{"formula": "O5SSn", "sg": "C2/c, monoclinic", "xc": "hybrid DFT (HSE06)", "calculated minimum direct energy gap [eV]": 4.35, "calculated Eg^SOC [eV]": 4.34, "density ρ [g/cc]": 4.30, "formation energy with respect to competing phases [meV per atom]": 39}
{"formula": "CaF6Te", "sg": "Fm-3m, cubic", "xc": "r2SCAN0", "volume [Å3/atom]": 20.0}
{"formula": "LiTe2Y", "sg": "P-3m1, trigonal", "case": "hydrogen interstitial (H_i)", "xc": "DFT (r2SCAN)", "single-atom hydrogen binding energy in the host [eV]": -1.47, "relaxation volume of one H interstitial [Å3]": -5.4, "net cell magnetic moment change ΔM for one added H atom [μB]": 0.00}
{"formula": "ClI2La", "sg": "I4/m, tetragonal", "xc": "r2SCAN+rVV10", "net magnetization [Bohr magnetons per atom]": 0.00}
{"formula": "FeRbSe2", "sg": "C2/c, monoclinic", "xc": "hybrid DFT (HSE06)", "calculated minimum direct energy gap [eV]": 2.30, "calculated Eg^SOC [eV]": 2.04}
{"formula": "Ag2Cl8MgSn2", "sg": "C2, monoclinic", "xc": "r2SCAN+rVV10", "modulus of rigidity [GPa]": 10, "E-modulus [GPa]": 27}
{"formula": "B2Be3N2O3", "sg": "R3m, rhombohedral", "xc": "DFT (r2SCAN)", "bulk modulus [GPa]": 285}
{"formula": "Bi2Ca6S9", "sg": "Cmcm, orthorhombic", "case": "neutral missing sulfur atom (VS), S-rich", "xc": "r2SCAN+rVV10", "energy of formation [eV]": 2.55}
{"formula": "Pb2HgCrO6", "sg": "P-1", "measured": "volume = 16.56 Å³/atom (293 K, diffraction)", "xc": "r2SCAN+rVV10", "volume [Å3/atom]": 16.4}
{"formula": "gallium-III", "sg": "I4/mmm, tetragonal", "measured": "Ga (Cmce): cohesive energy = 2.82 eV per atom (sublimation energy); Ga (complex, Cmce): density = 5.91 g/cm³ (298 K)", "xc": "DFT (r2SCAN)", "density ρ [g/cc]": 6.49, "crystal binding energy relative to isolated atoms [eV per atom]": 2.71, "density of states at the Fermi level [per eV per atom]": 0.335}
{"formula": "NiSn3", "sg": "Cmce, orthorhombic", "xc": "DFT (r2SCAN)", "net magnetization [Bohr magnetons per atom]": 0.00}
{"formula": "LiIrPd3Zn3", "sg": "R-3m", "case": "(10-11) surface", "xc": "RPBE", "E_ads(C) from RPBE [eV]": 2.38}
{"formula": "As2Ge12HgSn2", "sg": "P-3m1, trigonal", "xc": "r2SCAN+rVV10", "bulk modulus [GPa]": 57}
{"formula": "ordered In0.25Ga0.75S", "sg": "R3m, rhombohedral", "case": "NM calculation", "xc": "DFT (r2SCAN)", "density ρ [g/cc]": 3.95, "crystal binding energy relative to isolated atoms [eV per atom]": 3.56}
{"formula": "Cd2GeP4Si", "sg": "I-4, tetragonal", "xc": "hybrid DFT (HSE06)", "calculated Eg [eV]": 2.08}
{"formula": "Sr2ScAlO5", "sg": "Ima2", "xc": "DFT (r2SCAN)", "net magnetization [Bohr magnetons per atom]": 0.00}
{"formula": "KSrHfTaN4", "sg": "P4/nmm", "xc": "DFT (r2SCAN)", "net magnetization [Bohr magnetons per atom]": 0.00}
{"formula": "CuInS4Sc2", "sg": "Pmma, orthorhombic", "xc": "r2SCAN+rVV10", "net magnetization [Bohr magnetons per atom]": 0.00}
{"formula": "Ba32Ga12O", "sg": "P1, triclinic", "xc": "r2SCAN+rVV10", "modulus of rigidity [GPa]": 9, "E-modulus [GPa]": 24}
{"formula": "AsClS2Zn4", "sg": "I-4, tetragonal", "case": "(102) slab", "xc": "DFT (r2SCAN)", "surface energy σ [J/m^2]": 0.47}
{"formula": "O7Pb3Ti2", "sg": "Pmm2, orthorhombic", "xc": "r2SCAN+rVV10", "volume [Å3/atom]": 14.0}
{"formula": "MoO3Sc", "sg": "R3c, rhombohedral", "case": "neutral missing molybdenum atom (VMo)", "xc": "r2SCAN+U", "ΔM_tot per vacancy [μB]": 0.00}
{"formula": "Sn3O4", "sg": "P21/c", "measured": "Sn3O4 (P21/c): band gap = 2.61 eV (nanostructure, diffuse reflectance)", "xc": "hybrid DFT (HSE06)", "calculated Eg [eV]": 2.69}
{"formula": "Al4SnTe4", "sg": "I-4, tetragonal", "xc": "G0W0 from r2SCAN (with r2SCAN's spin-orbit coupling added)", "calculated min. direct gap (G0W0, incl. SOC) [eV]": 2.70, "calculated minimum direct gap minus fundamental gap from G0W0 with spin-orbit coupling [eV]": 0.46}